{"formula": "Zn3AuSr4", "sg": "Pmm2", "xc": "SevenNet-0 (machine-learned potential)", "volume [Å3/atom]": 32}
{"formula": "C2H12F6N2Si (methylammonium hexafluorosilicate)", "sg": "C2/c", "case": "at 3 GPa", "xc": "rVV10", "volume [Å3/atom]": 8}
{"formula": "wurtzite indium(III) antimonide", "sg": "P6_3mc", "case": "under uniaxial strain of -1.2% in the [0001] direction", "xc": "HSE12s", "calculated E_g (direct) [eV]": 0.489, "energy difference ΔE with respect to the unstrained lattice [meV atom⁻¹]": 1.379, "σ_uniaxial (tensile > 0) [GPa]": -1.062, "experiment": "unstrained InSb (ZnS type, F-43m): band gap 0.17 eV (298 K)"}
{"formula": "Ru5RhPt2", "sg": "P3m1", "case": "+1.5% uniaxial strain along [11-20]", "xc": "r²SCAN", "unit cell dimension a [Å]": 2.725, "lattice parameter c [Å]": 17.45, "ρ_calc [g cm⁻³]": 14.64, "average distance from each atom to its closest neighbor [Å]": 2.633, "shortest Rh nearest-neighbour distance [Å]": 2.675, "distance from Rh to its farthest first-shell neighbor [Å]": 2.764}
{"formula": "Pd3ScB", "sg": "Pm-3m", "xc": "LDA (VWN)", "D(E) averaged from about 0.2 eV below to about 0.2 eV above E_F [states/eV per atom]": 0.756}
{"formula": "ZnPb3SSe3", "sg": "Amm2", "case": "at 0.5 GPa", "xc": "HSE06", "calculated E_g (direct) [eV]": 0.909}
{"formula": "rhombohedral sulphur", "case": "at 1 GPa", "xc": "r2SCAN+D3(BJ)", "volume [Å3/atom]": 22, "experiment": "S (R-3) at ambient pressure: volume 23.56 Å³/atom (183 K, diffraction)"}
{"formula": "C24H12", "sg": "P21/c", "xc": "PET-OMAD-S+D3(BJ) (machine-learned potential)", "min. optical phonon freq. at Γ (imag. as negative) [1/cm]": 34.89}
{"formula": "TiSSe4O12", "sg": "P-1", "xc": "PBEsol", "E_form [eV atom⁻¹]": -1.1}
{"formula": "BiInO3 (bismuth indate)", "sg": "Pna2_1", "case": "biaxially strained by +2.25% in the (100) plane, cell otherwise fixed", "xc": "PET-MAD-S 1.6 (machine-learned potential)", "energy difference ΔE with respect to the unstrained lattice [meV atom⁻¹]": 8.647, "average in-plane normal stress (+ tensile, − compressive) [GPa]": 4.085}
{"formula": "In2AlAs3", "sg": "Cmcm", "xc": "MACE-MPA-0 (machine-learned potential)", "E_form [eV atom⁻¹]": -0.1}
{"formula": "Ta8In", "sg": "I4/mmm", "xc": "PBEsol", "volume [Å3/atom]": 18}
{"formula": "ordered Mg0.5Zn0.5Pt3", "sg": "Fm-3m", "case": "biaxially strained by -2.4% in the (111) plane, cell otherwise fixed", "xc": "PBEsol", "D(E) averaged from about 0.2 eV below to about 0.2 eV above E_F [states/eV per atom]": 0.802, "energy difference ΔE with respect to the unstrained lattice [meV atom⁻¹]": 31.57, "average in-plane normal stress (+ tensile, − compressive) [GPa]": -15.41}
{"formula": "HgMgSi2As4", "sg": "Fmm2", "xc": "PBEsol", "ρ_calc [g cm⁻³]": 5.106, "average distance from each atom to its closest neighbor [Å]": 2.446}
{"formula": "BaSF6", "sg": "C2", "xc": "HSE12s", "calculated E_g (direct) [eV]": 6.416, "optical transition energy (median) [eV]": 12.97}
{"formula": "CdLi2SiTe4", "sg": "I-42m", "xc": "r²SCAN", "volume [Å3/atom]": 31}
{"formula": "CoAuIn", "sg": "Imma", "xc": "PET-OMat-S (machine-learned potential)", "remark": "without LO-TO splitting", "highest-frequency Γ mode without LO–TO splitting [1/cm]": 245}
{"formula": "NbAs6O12", "sg": "R-3", "xc": "HSE06", "D(E) averaged from about 0.4 eV below to about 0.4 eV above E_F [states/eV per atom]": 0.216}
{"formula": "Te2SeSO8", "sg": "Cm", "case": "-2.4% uniaxial strain along [100]", "xc": "r²SCAN", "effective mass of electrons [m_0]": 0.56}
{"formula": "Al4PbBaSe4Te4", "sg": "C222", "xc": "PBEsol", "strong-absorption edge at α = 10 × 10⁴ cm⁻¹ [eV]": 2.440, "reflectivity at 589 nm [%]": 32.85, "refractive index at a wavelength of 589 nm": 3.685, "imaginary refractive index (589 nm)": 0.056, "refractive index at a wavelength of 193 nm": 1.485, "imaginary refractive index (193 nm)": 2.139}
{"formula": "RuIrMnTi", "sg": "P-43m", "xc": "PBEsol", "E_form [eV atom⁻¹]": -0.4}
{"formula": "SnSc4SbTe2", "sg": "P2/m", "xc": "r2SCAN-L", "remark": "doubtful: it includes the strain energy of another functional's geometry", "E_form [eV atom⁻¹]": -1.1}
{"formula": "Sr6AsP2At3", "sg": "C2/m", "case": "under uniaxial strain of -1% in the [100] direction", "xc": "PET-MAD-S 1.6 (machine-learned potential)", "volume [Å3/atom]": 37}
{"formula": "Pd3Fe5Pt2", "sg": "P2/m", "case": "with the lattice vectors of Mn2Fe5Pd3", "xc": "PBEsol", "total magnetic moment per atom [μ_B/atom]": 1.5}
{"formula": "InHg2AgSe4", "sg": "P1", "xc": "PBEsol", "total energy with respect to the I-42m-ordered phase [meV atom⁻¹]": 4.465}
{"formula": "Fe3Se3S", "sg": "R-3m", "xc": "PBEsol", "remark": "doubtful", "volume [Å3/atom]": 16}
{"formula": "Mn2FeGa", "sg": "P4/mmm", "xc": "PBEsol", "ρ_calc [g cm⁻³]": 8.430, "average distance from each atom to its closest neighbor [Å]": 2.485, "unit cell dimension a [Å]": 3.815, "lattice parameter c [Å]": 3.187, "mean distance d_avg of the 12 nearest atoms from the Ga site [Å]": 2.556}
{"formula": "Cd4KRbCs2P4", "sg": "C2/m", "case": "biaxial ε_∥ = -2%, (010) plane", "xc": "r²SCAN", "harmonic mean of the directional hole effective masses [m_0]": 0.142, "energy difference ΔE with respect to the unstrained lattice [meV atom⁻¹]": 5.723, "average in-plane normal stress (+ tensile, − compressive) [GPa]": -1.394}
{"formula": "ErCsS2", "sg": "R-3m", "xc": "HSE06", "calculated band gap [eV]": 3.0}
{"formula": "Mg2TiO4 (magnesium orthotitanate)", "sg": "Imma", "xc": "PET-OMAD-S (machine-learned potential)", "volume [Å3/atom]": 11}
{"formula": "Ir4Mg2SrSi4", "sg": "I-42m", "case": "at 5 GPa", "xc": "PBEsol", "D(E) averaged from about 0.4 eV below to about 0.4 eV above E_F [states/eV per atom]": 0.367}
{"formula": "CrGeAl2", "sg": "I4/mmm", "xc": "vdW-DF-cx", "remark": "doubtful: it includes the strain energy of another functional's geometry", "E_form [eV atom⁻¹]": 0.0}